Calculated properties

intermetallic Fe3Pt in Pm-3n | DFT (r2SCAN) | formation energy -0.2 eV per atom
Ti2Mn3Ge (titanium manganese germanide) in P6_3/mmc | DFT (r2SCAN) | density 6.51 g/cm³ | energy above competing phases 59 meV/atom | cohesive energy 4.11 eV/atom | states at Fermi level 0.58 per eV per atom
intermetallic CoNi2 in Immm | DFT (r2SCAN) | shear modulus 102 GPa | Young's modulus 266 GPa
Li5InTe3 (lithium indium telluride) in Cmcm, neutral Te vacancy (V(Te)) | r2SCAN+rVV10 | change of the net moment by a vacancy 0.00 μB
LuAg3O6 (lutetium silver oxide) in P3_121 | DFT (r2SCAN) | shear modulus 43 GPa | Young's modulus 114 GPa
monazite-type LaVO4 | DFT (r2SCAN) | hole self-trapping energy 0.47 eV | depth of the self-trapped hole's level 1.62 eV
Si6C6H7 in Cm, neutral Si vacancy (V(Si)) | DFT (r2SCAN) | change of the net moment by a vacancy 0.00 μB
Ag2S (silver sulfide) in Cmcm | hybrid DFT (HSE06) | calculated band gap 1.8 eV [measured: Ag2S (P21/c): band gap = 1.1 eV (approximate value)]
Ba2InNbO6 in Fm-3m | DFT (r2SCAN) | density 6.70 g/cm³ | energy above competing phases -61 meV/atom | cohesive energy 5.90 eV/atom
CsLaTa2O7 (cesium lanthanum tantalum oxide) in Pmc2_1 | hybrid DFT (HSE06) | formation energy -3.1 eV per atom
intermetallic CaYbNi4 in F-43m | DFT (r2SCAN) | shear modulus 48 GPa | Young's modulus 127 GPa
Al3SbTe2 in P3m1 | r2SCAN+rVV10 | bulk modulus 30 GPa
α-SrTa2O6 | hybrid DFT (HSE06) | calculated least direct gap 4.86 eV [measured: band gap = 4.4 eV (orthorhombic)]
Sr2Nb2O7 (strontium niobium oxide) in Pnma, no spin | DFT (r2SCAN) | volume 14 Å³ per atom [measured: Sr2Nb2O7 (Cmc21): volume = 13.58 Å³/atom (diffraction)]
CsLa2Y2Te5 (cesium lanthanum yttrium telluride) in P6_3/mmc, (0001) facet | r2SCAN+rVV10 | work function 1.7 eV
Cd2BeTe3 in Cc | r2SCAN+rVV10 | bulk modulus 48 GPa